Compound; Symmetry; System; Method; Remark; Result; experimental value
aluminum telluride; #109; -; PET-OMat-S (machine-learned potential); -; cell volume per atom 37 Å³ per atom; -
LaNaOSe; #129; -; LDA; doubtful; orientationally averaged effective hole mass (harmonic average) 0.629 m_0; -
Rh3Zn2Sb; #164; -; HSE06; without LO-TO splitting; top zone-centre optical mode 206 cm⁻¹; -
Sc3ZnAl3Ge2; #189; -; PBEsol; -; compression modulus 95 GPa; -
AlGaN2; #160; -; r2SCAN; -; static dielectric constant 9; -
YCu4Ag; F-43m; on the lattice of YPd4Ag; HSE06; -; calculated band gap E_g 0.0 eV; -
C2HgN2Te2; #14; -; rVV10; -; compression modulus 15 GPa; -
orthorhombic nickel germanide; -; -; MACE-MPA-0 (machine-learned potential); -; cell volume per atom 14 Å³ per atom; volume 13.40 Å³/atom (diffraction)
Be3PbS3Se; #156; -; BLYP+U; -; cell volume per atom 20 Å³ per atom; -
Ag3VSe4; P-43m; -; PET-OMat-S (machine-learned potential); without LO-TO splitting; top zone-centre optical mode 302 cm⁻¹; -
Ru2Al3; #164; -; r2SCAN+D3(BJ); -; cell volume per atom 15 Å³ per atom; -
Ta4Ge3P; #5; -; MACE-MPA-0 (machine-learned potential); -; elastic Debye temperature θ_D 333.4 K; -
Pb3Sn3SeS5; #8; -1.5% biaxial strain in the (100) plane; MACE-MPA-0 (machine-learned potential); without LO-TO splitting; top zone-centre optical mode 220 cm⁻¹; -
InHOS; #11; -; MACE-MPA-0 (machine-learned potential); -; cell volume per atom 16 Å³ per atom; -
Au2In5Sn3; #1; -; PBEsol; -; cell volume per atom 24 Å³ per atom; -
Pb2Sb2O4BrCl; #38; -; r2SCAN; -; electron band mass 0.33 m_0; -
AuCd2InS4; #121; -; HISS; -; electron band mass 0.16 m_0; -
Mg2GeO4; P-3m1; -; HSE06; -; calculated band gap E_g 5.4 eV; Mg2GeO4 (spinel, Fd-3m): optical gap 5.1 eV (film, spectroscopic ellipsometry)
ZrBiSe; #71; on the lattice of ZrSbSe; PBEsol; without LO-TO splitting; top zone-centre optical mode 238 cm⁻¹; -
Ca2PtO4; #65; -; PBEsol; -; static dielectric constant 10; -
AlGa2PAs2; #119; +1% uniaxial strain along [100]; PBEsol; -; cell volume per atom 22 Å³ per atom; -
Cd2SnGeN4; I-4; on the lattice of Zn2SnGeN4; r2SCAN; -; min. optical phonon freq. at Γ (imag. as negative) 83.30 cm⁻¹; -
Au2CuPS4; I-4; -; r2SCAN+D3(BJ); -; cell volume per atom 19 Å³ per atom; -
Gd2YAg2Al; #107; -; r2SCAN; -; formation energy per atom -0.3 eV atom⁻¹; -
Ti3HfC3N; Amm2; -; r2SCAN+D3(BJ)-ATM+SOC; -; formation energy per atom -1.3 eV atom⁻¹; -
Ta3OsRu2Fe3Zn3; #44; -; PBEsol; -; magnetization M 0.2 Bohr magnetons per atom; -
Pb2CdO2I2; #12; -; rVV10; -; min. optical phonon freq. at Γ (imag. as negative) 47.60 cm⁻¹; -
CoCuIn3; #156; -; r2SCAN; -; "lattice parameter a 4.428 Å; unit-cell parameter c 5.325 Å; mass per unit volume 8.576 g/cm³; mean nearest-neighbour distance 2.622 Å; shortest Cu–neighbor distance in the first coordination shell 2.635 Å; maximum first-shell Cu–neighbour separation r_max 2.944 Å"; -
CsK4CuO2Se; #123; -; PBEsol+D3; -; cell volume per atom 28 Å³ per atom; -
Rb4HCl3; #65; -; PBEsol; -; elastic Debye temperature θ_D 176.2 K; -
Zr2TiNbN4; #139; -; HSE06; -; N(E) within ~0.2 eV of E_F 0.359 states/eV per atom; -
Cs2SI3ClBr2; #42; -; PBEsol; doubtful; "mean clamped-ion dielectric constant 6.004; directionally averaged long-wavelength refractive index 2.450"; -